Calculated properties

Q: What does LDA give for HfZrCl8 in P2, no. 3?
A: The theoretical electronic band gap is 3.37 eV.

Task: estimate the PBEsol result for the (001) surface of orthorhombic BaCl2 in Pnma (4.7 Å film).
Answer: theoretical electronic band gap 5.73 eV

In experiments on bulk C (diamond, Fd-3m), the band gap is 5.5 eV (bulk).
Task: estimate the HSE06@PBE result for a (111) slab of C in Fd-3m, no. 227 (10.3 Å film, hydrogen-capped).
Answer: theoretical electronic band gap 3.46 eV

Q: What does PBE0@PBE give for the (11-20) surface of CaCd2As2 in P-3m1 (6.7 Å film)?
A: The theoretical electronic band gap is 1.34 eV.

Task: estimate the LDA result for a (11-20) slab of InGa2ScN4 in P3m1, no. 156 (6.7 Å film).
Answer: theoretical electronic band gap 1.56 eV

Task: estimate the PBEsol result for Ni2CuAg3 in Amm2.
Answer: theoretical electronic band gap 0.00 eV

Task: estimate the PBE+D3(BJ) result for CuZnSe2 in R3m.
Answer: theoretical electronic band gap 0.00 eV

Q: What does PBE+D3 give for In2SeS in R3m?
A: The theoretical electronic band gap is 0.54 eV.

Q: What does HSE06@PBE give for Mg2GeSiN4 in Pc, no. 7?
A: The theoretical electronic band gap is 4.58 eV.

Task: estimate the PBEsol+SOC result for a thin (100)-oriented layer of Au5Ag (about 14 Å thick ({111} on the underlying cubic axes), with Pt for the outermost Au).
Answer: theoretical electronic band gap 0.00 eV

Task: estimate the PBE result for the (11-20) surface of B2NP in R3m (8.7 Å film).
Answer: theoretical electronic band gap 0.26 eV

In experiments on bulk Al (Fm-3m), the band gap is 0 eV (a metal, no gap).
Task: estimate the PBEsol result for the (111) surface of Al in Fm-3m (11.6 Å film).
Answer: theoretical electronic band gap 0.00 eV

Task: estimate the HSE06@PBE result for SnPbO2 in P4/nmm, no. 129.
Answer: theoretical electronic band gap 1.19 eV

Task: estimate the PBEsol result for HfSnGe4Si2O16 in C2/m, no. 12.
Answer: theoretical electronic band gap 2.13 eV

Task: estimate the PBEsol result for TaNbAsP in Pc, no. 7.
Answer: theoretical electronic band gap 0.00 eV

Experimentally, MoSeS (Janus 1H monolayer, P3m1) has an optical gap of 1.75 eV (monolayer, 77 K, photoluminescence).
Task: estimate the PBE+D3(BJ) result for MoSeS in C2/m, no. 12.
Answer: theoretical electronic band gap 0.75 eV

Task: estimate the r²SCAN result for Zn2InAl2GaO8 in Cm.
Answer: theoretical electronic band gap 2.28 eV

Task: estimate the LDA result for a freestanding sheet of W2SSe3 in Pmn21, no. 31 (2 layers).
Answer: theoretical electronic band gap 1.15 eV

Q: What does HSE06 give for the (010) surface of Ge2STe in Cm (16.1 Å film)?
A: The theoretical electronic band gap is 1.29 eV.

Task: estimate the HSE06 result for Cs3CuO in P63/mmc, no. 194.
Answer: theoretical electronic band gap 2.43 eV

Task: estimate the WC result for Mg2CdZnS2O2 in Pm.
Answer: theoretical electronic band gap 1.21 eV

When bulk Sb2S3 (Pnma) is measured, the band gap is 1.7 eV (0 K).
Task: estimate the HSE06@PBE result for a freestanding sheet of Sb2S3 in C2/m, no. 12 (3 layers).
Answer: theoretical electronic band gap 1.52 eV

In the lab, In5P3As2 (alloy, F-43m) shows a band gap of 0.93 eV (film, 4 K, photoluminescence).
Q: What does PBE give for a (100) slab of In5P3As2 in I-4m2, no. 119 (4.3 Å film)?
A: The theoretical electronic band gap is 1.55 eV.

Task: estimate the LDA result for the (100) surface of ZrCoH3 in Cmcm (5.3 Å film).
Answer: theoretical electronic band gap 0.00 eV

Measurements on bulk BaS (rock salt, Fm-3m) find a band gap of 3.8 eV (indirect).
Q: What does PBE0@PBE give for a (110) slab of rocksalt BaS (11.4 Å film)?
A: The theoretical electronic band gap is 3.31 eV.

When bulk InSe (P63/mmc) is measured, the band gap is 1.27 eV (300 K, optical absorption).
Task: estimate the HSE06@PBE result for a freestanding sheet of beta-InSe (1 layer).
Answer: theoretical electronic band gap 2.38 eV

In the lab, bulk InN (wurtzite, P63mc) shows a band gap of 0.69 eV (298 K).
Task: estimate the PBE result for a (11-20) slab of wurtzite InN (7.2 Å film).
Answer: theoretical electronic band gap 0.53 eV

Task: estimate the revPBE+D3(BJ) result for In2Ga2PAs3 in C2 (remark: doubtful: the gap is so narrow that the bands may be crossed or inverted).
Answer: theoretical electronic band gap 0.11 eV

Task: estimate the r2SCANh result for ZnCd2Hg3S3Te3 in Cm, no. 8 (remark: doubtful: the k-mesh, or the interpolation on it, may be too coarse).
Answer: theoretical electronic band gap 0.29 eV

Q: What does HSE06@PBE give for Sr3AsBr3 in Pm-3m?
A: The theoretical electronic band gap is 2.36 eV.

In experiments on CuGaSe2 (I-42d), the band gap is 1.68 eV (bulk).
Q: What does LDA give for CuAu-ordered CuGaSe2?
A: The theoretical electronic band gap is 0.00 eV.

Task: estimate the LDA result for the (11-20) surface of AlInO3 in R3c (5.2 Å film).
Answer: theoretical electronic band gap 1.55 eV